When rhombohedral cesium iridium oxide CsIrO2 (R-3m) is calculated with r²SCAN+rVV10, the cell volume per atom is 15 Å3/atom.
When tetragonal TiCd intermetallic (P4/mmm) is calculated with DFT (r2SCAN), the computed E_g is 0.0 eV.
We ran r²SCAN+rVV10 on NaNdSe2 (P-3m1) and found that its cell volume per atom is 28 Å3/atom.
We ran hybrid DFT (HSE06) on tetragonal CsLi2AsS4 (I-42m) and found that its computed E_g is 3.0 eV.
We ran DFT (r2SCAN) on cubic lithium magnesium rhodium silicide LiMgRhSi (F-43m) and found that its crystallographic density D_x is 4.96 g/cm3, its atomization energy per atom is 3.88 eV/atom and its N(E_F) is 0.40 per eV per atom.
When Cr3O4(OH)2 (C2/m) is calculated with DFT (r2SCAN), the ΔH_f is -2.0 eV/atom.
When RbZr3I6 (P-1) is calculated with r²SCAN+D3, the cell volume per atom is 35 Å3/atom.
When cubic magnesium thorium fluoride MgThF6 (Fm-3m) is calculated with DFT (r2SCAN), the ΔH_f is -4.1 eV/atom.
When tetragonal gallium antimonate (I4_1md) is calculated with r²SCANh, the net magnetic moment μ is 0.0 Bohr magnetons per atom.
When LiYSe2 (I41/amd) is calculated with DFT (r2SCAN), the ΔH_f is -1.9 eV/atom.
We ran HSE06+D3 on monoclinic TlAsO2 (C2/c) and found that its ΔH_f is -1.0 eV/atom.
We ran DFT (r2SCAN) on hexagonal palladium tin germanide Pd6Sn2Ge (P-62m) (spin-unpolarized) and found that its crystallographic density D_x is 10.66 g/cm3, its atomization energy per atom is 4.44 eV/atom and its N(E_F) is 0.20 per eV per atom.
We ran GW (G0W0@HSE06) on K3NCl6 (C2/m) (start: HSE06) and found that its computed E_g is 5.9 eV.
We ran DFT (r2SCAN) on cubic TaGa4 intermetallic (F-43m) and found that its ΔH_f is 0.0 eV/atom.
When hexagonal Zr5FeSn3 intermetallic (P6_3/mcm) is calculated with DFT (r2SCAN), the net magnetic moment μ is 0.1 Bohr magnetons per atom.
We ran DFT (r2SCAN) on orthorhombic Li2B2S5 (Cmcm) and found that its computed direct gap E_g^dir is 2.80 eV.
We ran the RPA on formation and cohesion (on PBEsol's orbitals) on Sc2RhSi2 (P4/mbm) and found that its E_f (RPA) is -0.99 eV/atom and its atomisation energy per atom within the random phase approximation (RPA) is 5.26 eV/atom.
When CsVOF3 (P4bm) is calculated with r²SCAN+rVV10, the cell volume per atom is 16 Å3/atom. As measured, CsVOF3 (Pbam) has a volume of 17.16 Å³/atom (150 K, diffraction).
We ran r²SCAN+U on hexagonal cesium vanadium iodide CsVI3 (P6_3/mmc) and found that its net magnetic moment μ is 0.0 Bohr magnetons per atom.
We ran r²SCAN+U on orthorhombic vanadium sesquioxide (Ibca) and found that its cell volume per atom is 10 Å3/atom. Experimentally, V2O3 (R-3c) has a volume of 9.88 Å³/atom (diffraction).
When trigonal iron titanium oxide Fe2TiO6 (P3) is calculated with DFT (r2SCAN), the ΔH_f is -2.0 eV/atom.
When rhombohedral La3Ir2Au intermetallic (R-3c) is calculated with DFT (r2SCAN), the net magnetic moment μ is 0.0 Bohr magnetons per atom.
When cubic perovskite barium zirconate is calculated with DFT (r2SCAN), the crystallographic density D_x is 6.17 g/cm3 and the E_hull (compound itself excluded from the hull) is -69 meV atom⁻¹. Experimentally, it has a density of 6.26 g/cm³ (pycnometry).
When RbTi3PbBi4 (P6/mmm) (no spin) is calculated with DFT (r2SCAN), the ΔH_f is -0.3 eV/atom.